| Crystal | Space group | measured | Method | Bulk modulus [GPa] |
|---|---|---|---|---|
| Ti2Pd5Pt5 | C2/m | - | r²SCAN | 221 |
| Cd3Te2Se | Cc | - | r2SCAN+rVV10 | 46 |
| Bi4La2Zn | P-4m2, no. 115 | - | r²SCAN | 54 |
| CaNi4Sb2 | I4/mcm, no. 140 | - | r²SCAN | 125 |
| HgO4W | C2/c, no. 15 | bulk modulus = 72.7 GPa (powder, high-pressure X-ray diffraction to 16 GPa) | r2SCAN+rVV10 | 91 |
| Bi2OSe2 | P4/nmm, no. 129 | - | r2SCAN+D4 | 63 |
| kagome-staircase Mn3O8V2 | - | bulk modulus = 116 GPa (high-pressure XRD to 12 GPa) | r2SCAN+U+rVV10 | 115 |
| As3Ti4 | I-43d, no. 220 | - | GGA-PBEsol | 146 |
| Mg3MnNi3O8 | R-3m, no. 166 | - | r2SCAN+U | 167 |
| inverse spinel CuGa2O4 | Imma, no. 74 | - | r2SCAN+U | 201 |
| AgCs2Se4Ta | Fddd, no. 70 | - | r²SCAN | 15 |
| Na3SbSe3 | P213 | - | r2SCAN+rVV10 | 24 |
| NdPt2Si2 | P4/nmm, no. 129 | - | r²SCAN | 161 |
| Ba3Mo2O9 | R-3c, no. 167 | - | r2SCAN+U | 77 |
| CrB-type YSi | Cmcm | - | r²SCAN | 93 |
| BaCu6P2 | P4/mmm | - | r²SCAN | 84 |